Calculated properties

Formula	Symmetry	Case	Method	Remark	net magnetic moment μ [μB/atom]	lab value
V2Se3Te	P-6m2, no. 187	in the unit cell of Mo2Se3Te	SCAN+rVV10	-	0.34	-
FePdNi2B2	Fmm2	-	optB88-vdW	not the ground state	0.34	-
RuLaBa2O6	R-3, no. 148	-	r2SCAN+rVV10	not the ground state	0.30	-
ZnFe2Y	R3m, no. 160	-	DFT-PBEsol	-	0.62	-
Mn4ZrHf	F-43m, no. 216	-	TM	-	0.50	-
NiPtFe	I4mm, no. 107	+2.4% (110) biaxial strain	DFT-PBEsol	-	1.25	-
Bi2CeLi3	P-3m1, no. 164	+0.75% (10-10) biaxial strain	HISS	-	0.17	-
C38-type AlMnGe	-	+2% (110) biaxial strain	r2SCAN+rVV10	-	0.81	unstrained AlMnGe (Cu2Sb type, P4/nmm): saturation moment per atom 0.567 μB
MnLaSbO6	P312, no. 149	-3% biaxial strain in (10-10), no Poisson relaxation	mTASK	-	0.33	-
Y2EuO4I	P4/mmm, no. 123	-	LDA+U+SOC	-	0.75	-
CrCl3	R-3c, no. 167	-	DFT (r2SCAN)	-	0.00	CrCl3 (R-3): saturation moment per atom 0.72 μB (in a saturating field, magnetometry)
IrVSb	F-43m, no. 216	at 2.5 GPa	DFT (LDA)	-	0.33	-
CuNi5	P4/mmm, no. 123	-	DFT (LDA)	-	0.45	-
Heusler InPd2Mn	-	-0.75% (001) biaxial strain	hybrid DFT (HSE06)	-	1.16	-
VNi2PO7	Cm, no. 8	-	DFT-PBEsol	-	0.36	-
PtCoH6	R-3, no. 148	-	DFT-PBEsol	-	0.11	-
AlNi2	Fd-3m, no. 227	in the unit cell of Ni2In	hybrid DFT (HSE06)	-	0.36	-
Fe6Co2NiSi3	Imm2	-	DFT (r2SCAN)	-	1.33	-
Mn2CaAs2	P-3m1, no. 164	-	hybrid DFT (HSE06)	not the ground state	2.00	-
SnRh2Cr	I4/mmm, no. 139	-	DFT (r2SCAN)	-	0.00	-
Al2VF4	I4/mmm, no. 139	-	DFT (LDA)	-	0.32	-
VZrSi2O7	C2, no. 5	-	DFT (LDA)	-	0.27	-
ZnNiCoMn	F-43m, no. 216	-	WC	-	1.03	-
Co4LuY3C4	I-42m, no. 121	-	DFT (r2SCAN)	-	0.35	-